Calculated properties

1. CHf₃N₂ (space group P-3m1, #164), O at the C position (O_C), site fraction 1/4: vdW-DF-C09 (remark: doubtful: it includes the strain energy of another functional's geometry) substitution energy -3.23 eV
2. zirconium diiodide (space group Pmn2₁, #31), two-dimensional crystal, 1-layer: r2SCAN+rVV10 mean distance to the nearest neighbour 2.938 Å, height between the outermost atoms 4.410 Å, lattice constant a 3.751 Å, lattice constant b 6.873 Å
3. TaS2, neutral S vacancy in a sheet, 36-atom cell: optB88-vdW (remark: doubtful) work function 5.16 eV
4. CoFe₂Ni(110) surface (space group P4/mmm, #123), 6.0-Å-thick slab: BLYP net moment 1.97 μB/atom
5. Cu2AlGaO4 (space group P-3m1), Zn substituting for Cu, 1 in 8: PBE+D3 (remark: doubtful) net spin moment of the cell 0.000 μB, largest spin moment on one atom 0.000 μB
6. AuCs₃Cu₂N₆Zr₃ (space group C222, #21): PBE (remark: doubtful: the gap is so narrow that the bands may be inverted) mean electron mass 0.26 m_e
7. M'-YTaO4 (space group P2/c), (010) surface, 11.1 Å film: PBE surface energy 0.58 J/m2
8. Au₂LaSn(110) surface (space group Fm-3m, #225), 7.7-Å-thick slab: PBE mean distance to the nearest neighbour 3.086 Å, distance between the film's outermost nuclei 5.221 Å, shortest distance between two atoms 3.068 Å
9. β-germanium nitride(0001) surface (space group P6₃/m, #176), 4.7-Å-thick slab: PBE+D3(BJ) electron affinity 5.69 eV
10. Al₄CoNi₃ (space group Im-3m, #229), Si at the Al position (Si_Al), site fraction 1/16: PBEsol density of states within about 0.4 eV of the Fermi level 0.539 states/eV per atom, spin polarisation near the Fermi level -8.86 %, largest spin moment on one atom 0.415 μB
11. Cu₅Zn₂(11-20) surface (space group R-3m, #166), 5.3-Å-thick slab: PBE surface energy 1.30 J/m2
12. C₃N₄Nb₂Ti₅ (space group R3m, #160), O at the N position (O_N) (site 4 of 4), dopant: O, 8.33%: PBE lattice constant a 3.066 Å, lattice constant c 52.75 Å, mean distance from the doped site to its 6 nearest neighbours 2.258 Å, change in volume per atom 0.317 %
13. bronze-phase titanium dioxide(100) surface, 17.6-Å-thick slab: PBE mean distance to the nearest neighbour 1.854 Å, distance between the film's outermost nuclei 16.03 Å, shortest distance between two atoms 1.732 Å
14. GeN₄SiSn (space group Pm, #6), Sb at the Sn position (Sb_Sn) (site 1 of 2), site fraction 1/4: PBEsol lattice constant a 8.008 Å, lattice constant b 3.115 Å, lattice constant c 7.980 Å, mean distance from the doped site to its 4 nearest neighbours 2.030 Å, change in volume per atom 0.274 %
15. boron nitride (space group Fmm2, #42), two-dimensional crystal, 4 ML: rev-vdW-DF2 ionization energy 5.86 eV
16. quartz-type germanium dioxide(0001) surface, 5.7-Å-thick slab: HSE06 computed smallest direct gap 3.569 eV; vs experiment: bulk GeO2 (hexagonal, quartz type, P3121): band gap = 6.6 eV
17. AlTiW (space group Fmm2, #42): PET-OMat-S (machine-learned potential) bulk modulus 156 GPa
18. PdPt(100) surface (space group P4/nmm, #129), 5.5-Å-thick slab: r2SCAN (remark: doubtful: it includes the strain energy of another functional's geometry) surface energy 1.95 J/m2
19. HgSe₂Zn (space group P3m1, #156): HSE06 computed band gap 0.82 eV
20. Ti2CO2 (space group I-4m2), (100) surface, 9.8 Å film: PBEsol surface energy 1.04 J/m2
21. Cu₃S₃SeTa (space group R3m, #160): LDA mean electron mass 1.10 m_e
22. boron phosphide (space group P3m1, #156): HSE06 computed widest gap near the Fermi level 1.068 eV, computed gap between filled and empty levels 1.068 eV; vs experiment: BP (F-43m): band gap = 2.0 eV (300 K)
23. GeSiTi₂(010) surface (space group P-6m2, #187), 5.2-Å-thick slab: PBEsol surface energy 1.82 J/m2
24. Ge₇Si (space group Amm2, #38), neutral vacant Ge site (Va_Ge) (site 1 of 5), 32-site supercell, μ_Si at the Si-rich limit: PBE (remark: doubtful) defect formation energy 2.81 eV
25. sodium orthovanadate (space group I-42m, #121), Sn at the vanadium position (Sn_V), site fraction 1/4: r2SCAN net spin moment of the cell 0.999 μB, largest spin moment on one atom 0.201 μB
26. FeMn(110) surface (space group Pm-3m, #221), 5.9-Å-thick slab: PBEsol surface energy 3.12 J/m2
27. tantalum diarsenide (space group C2/m, #12), P at the As position (P_As) (5-fold site), dopant: P, 12.5%: PBEsol computed gap between filled and empty levels 0.000 eV
28. Al₂GaInSe₆ (space group P1, #1), Ti at the Al position (Ti_Al) (site 1 of 2), dopant: Ti, 25%: PBE net spin moment of the cell 1 μB, largest spin moment on one atom 0.815 μB
29. cobalt distannide (space group I4/mcm, #140), neutral Sn interstitial (Snᵢ), 24-site supercell, μ_Sn at the Sn-rich limit: RPBE (remark: doubtful: it includes the strain energy of another functional's geometry) defect formation energy 7.64 eV
30. Co₃Fe(111) surface (space group Pm-3m, #221), 6.0-Å-thick slab: LDA density of states within about 0.2 eV of the Fermi level 1.106 states/eV per atom, spin polarisation near the Fermi level -50.25 %, largest spin moment on one atom 2.544 μB
31. AgBP₂S₆ (space group C2, #5): rVV10 bulk modulus 25 GPa
32. antimony selenide (space group Pnma, #62), two-dimensional crystal, 2 ML: HSEsol ionization energy 5.40 eV; vs experiment: Sb2Se3 (orthorhombic, Pbnm setting, Pnma): ionisation energy = 5.13 eV ((100) face, XPS valence band edge and secondary electron cut-off)